First-principles data

Q: What does DFT (r2SCAN) give for Ga$_{3}$Al$_{2}$P$_{2}$Sb$_{3}$ (I$\bar{4}$m2) ([110], [001] shear strain component = +4.5%)?
A: The computed bandgap is 0.47 eV.

Q: What does hybrid DFT (HSE06) give for tungsten diarsenide (C2/m) (ε$_{biax}$ = +2.4% in the (001) plane, all other strains zero)?
A: The computed bandgap is 0.00 eV.

Q: What does DFT (r2SCAN) give for WTi$_{2}$Mo$_{2}$C$_{5}$ (R3m) ((0001) in-plane biaxial strain of -1.2%)?
A: The computed bandgap is 0.00 eV.

Task: estimate the hybrid DFT (HSE06) result for Mg$_{3}$Cd$_{2}$HgSe$_{6}$ (P3m1) (4 GPa).
Answer: computed bandgap 1.81 eV

Q: What does DFT (PBEsol) give for Ta$_{3}$Cr$_{2}$ (I4/mmm) ((001) in-plane biaxial strain of +2.4%)?
A: The computed bandgap is 0.00 eV.

Task: estimate the hybrid DFT (HSE06) result for CsRbCd$_{2}$SbAs (Amm2).
Answer: computed bandgap 0.50 eV

Task: estimate the hybrid DFT (HSE06) result for SiGe7 (P-4m2).
Answer: computed bandgap 0.77 eV

Q: What does optB88-vdW give for AuGe4 (Ccce) (+2.4% biaxial strain in the (010) plane)?
A: The computed bandgap is 0.00 eV.

Task: estimate the HSEsol+SOC result for HfRh$_{4}$Zn$_{2}$Si (P4/mmm).
Answer: computed bandgap 0.00 eV

Q: What does HSE06+D3(BJ) give for Zr3TiS2Se6 (C2/m)?
A: The computed bandgap is 0.76 eV.

Task: estimate the HSE06+D3 result for C24H18N6 (P-1) (-1.2% biaxial strain in the (010) plane).
Answer: computed bandgap 0.62 eV

Task: estimate the hybrid DFT (HSE06) result for InBiSe$_{2}$ (P4/mmm).
Answer: computed bandgap 0.00 eV

Q: What does optPBE-vdW give for Ge$_{9}$Sn (I$\bar{4}$) ((001) in-plane biaxial strain of -0.8%)?
A: The computed bandgap is 0.00 eV.
Measurements on Ge0.9Sn0.1 (alloy, Fd-3m) find a smallest direct gap of 0.53 eV (film, 59 nm, 82 K, photovoltage spectroscopy).

Q: What does DFT (r2SCAN) give for RaIrNiSe$_{6}$ (P$\bar{6}$m2)?
A: The computed bandgap is 0.00 eV.

Q: What does hybrid DFT (HSE06) give for lead metavanadate (Pmma) (constrained to the PbNb$_{2}$O$_{6}$ lattice)?
A: The computed bandgap is 0.96 eV.
Experimentally, unstrained PbV2O6 (Pnma) has a band gap of 2.6 eV.

Task: estimate the DFT (r2SCAN) result for KAlSeTe (P21).
Answer: computed bandgap 3.02 eV

Q: What does DFT (PBEsol) give for TlMgSbBr6 (P312)?
A: The computed bandgap is 2.48 eV.

Task: estimate the hybrid DFT (HSE06) result for LiAuBi$_{2}$Se$_{4}$ (P2/m) (constrained to the LiAgBi$_{2}$Se$_{4}$ lattice).
Answer: computed bandgap 0.00 eV

Q: What does hybrid DFT (HSE06) give for Cu$_{2}$HgTiS$_{2}$Se$_{2}$ (Fmm2)?
A: The computed bandgap is 1.08 eV.

Q: What does hybrid DFT (HSE06) give for NbCo$_{6}$Si$_{5}$ (Cmmm) (6 GPa)?
A: The computed bandgap is 0.00 eV.

Q: What does DFT (r2SCAN) give for Fe$_{7}$Co$_{3}$ (P3m1)?
A: The computed bandgap is 0.00 eV.

Q: What does mTASK give for normal spinel Mg2SnO4 (Fd-3m)?
A: The computed bandgap is 3.80 eV.

Task: estimate the hybrid DFT (HSE06) result for Hf2ZrNi4As4 (I-42m).
Answer: computed bandgap 0.84 eV

Task: estimate the DFT (r2SCAN) result for RuCo$_{4}$ (I4/m).
Answer: computed bandgap 0.00 eV